{"compound": "InSbO3", "space_group": "R3m", "system": "Ge substituting for Sb, 1 in 7", "method": "r2SCAN meta-GGA", "total spin magnetic moment of the cell [μ_B]": 1, "largest atomic spin magnetic moment [μ_B]": 0.155}
{"compound": "CsRbBa2AsSb", "space_group": "P4mm", "method": "HSE06 hybrid DFT", "computed VBM–CBM gap [eV]": 1.2}
{"compound": "PtSeTe", "space_group": "P21/m", "system": "(010) surface, 3.9 Å film", "method": "PET-OMAD-S (machine-learned potential)", "γ_surf [J/m2]": 0.7}
{"compound": "C40 niobium disilicide", "method": "GGA-PBEsol", "atomic volume [Å^3/atom]": 14, "experiment": "volume = 14.60 Å³/atom (diffraction)"}
{"compound": "YAlN2", "space_group": "P4/mmm", "method": "TPSS", "remark": "doubtful: it includes the strain energy of another functional's geometry", "ΔE_mix vs. Fm-3m YN and Fm-3m AlN [meV per atom]": 476.6}
{"compound": "Au4Zn", "space_group": "R-3m", "system": "(10-11) surface plane, t_film = 10.0 Å", "method": "r2SCAN+SOC", "workfunction [eV]": 4.8}
{"compound": "SrAu2AgAl2", "system": "(11-20)-oriented film, ca. 9 Å thick", "method": "mBEEF", "DOS within ~0.2 eV of E_F [states/eV per atom]": 0.474}
{"compound": "Rh2Ga2Ge", "space_group": "P-3m1", "system": "substitutional Al impurity at the Ga site (AlGa), 1 out of 12", "method": "r2SCAN+SOC", "remark": "doubtful: it includes the strain energy of another functional's geometry", "substitutional energy [eV]": -0.6}
{"compound": "KNa4I5", "space_group": "I4/mmm", "method": "PET-MAD-S 1.6+D3(BJ) (machine-learned potential)", "remark": "without LO-TO splitting", "highest optical phonon frequency at Γ [cm^-1]": 172}
{"compound": "MgZn4O5", "space_group": "Immm", "system": "(0 1 0) surface plane, t_film = 8.5 Å", "method": "DFT-LDA", "IP [eV]": 5.2}
{"compound": "Ca2BiSb", "space_group": "R3m", "method": "MS-B86bl", "DOS within ~0.2 eV of E_F [states/eV per atom]": 0.137}
{"compound": "Pb4SnSeTe4", "space_group": "R-3m", "system": "(11-20) surface plane, t_film = 4.5 Å", "method": "r2SCAN+rVV10", "computed VBM–CBM gap [eV]": 1.3}
{"compound": "Zn3SSeTe", "space_group": "Pm", "system": "substitutional Sb impurity at the Te site (SbTe) (site 1 of 2), 1 out of 4", "method": "PET-OMat-S (machine-learned potential)", "substitutional energy [eV]": 1.5}
{"compound": "SnSi2Ge3", "space_group": "C2/m", "system": "(1 1 0) surface plane, film thickness: 7.9 Å, termination: H", "method": "HSEsol", "electron affinity χ [eV]": 3.3}
{"compound": "RuCoPbO6", "space_group": "P312", "system": "(11-20) surface plane, t_film = 10.1 Å", "method": "CHGNet 0.3.0 (machine-learned potential)", "γ_surf [J/m2]": 0.3}
{"compound": "Pd3Ag4", "space_group": "Immm", "system": "(1 0 0) surface plane, t_film = 7.0 Å", "method": "GGA-PBEsol", "γ_surf [J/m2]": 1.5}
{"compound": "NpFe2Ge2", "space_group": "I4/mmm", "system": "(100) surface, 4.0 Å film", "method": "rev-vdW-DF2", "magnetic moment [μB/atom]": 0.2}
{"compound": "CdSnAsSb", "space_group": "R3m", "system": "substitutional In impurity at the Cd site (InCd), 1 out of 7", "method": "GGA-PBEsol", "DOS within ~0.4 eV of E_F [states/eV per atom]": 0.140}
{"compound": "IrInO4", "space_group": "P2_1/c", "method": "r2SCAN meta-GGA", "a [angstrom]": 5.710, "length of lattice vector b [angstrom]": 4.695, "cell parameter along the c axis [angstrom]": 5.533, "crystallographic density D_x [g cm⁻³]": 8.766, "average distance from each atom to its closest neighbor [angstrom]": 1.966, "conventional unit cell angle β [deg]": 108.6}
{"compound": "Ag3PtF7", "space_group": "Cm", "system": "neutral antisite Pt on the Ag sublattice (PtAg) (8-fold site), supercell size: 33 atoms", "method": "r2SCAN meta-GGA", "total spin magnetic moment of the cell [μ_B]": 1, "largest atomic spin magnetic moment [μ_B]": 0.521}
{"compound": "HfCoSi3", "space_group": "Cmmm", "method": "r2SCAN+rVV10", "DOS within ~0.2 eV of E_F [states/eV per atom]": 0.258}
{"compound": "BiSb7O12", "space_group": "P1", "method": "GGA-PBEsol", "atomic volume [Å^3/atom]": 16}
{"compound": "SnReS4", "space_group": "Pmma", "method": "rev-vdW-DF2", "computed VBM–CBM gap [eV]": 0.0}
{"compound": "Nb4B2SnGe", "space_group": "P-6m2", "system": "neutral Ge vacancy (VGe), supercell size: 32 atoms", "method": "r2SCAN meta-GGA", "mean radial displacement of the defect's first coordination shell (positive outward) [angstrom]": -0.013, "maximum host-atom displacement [angstrom]": 0.066}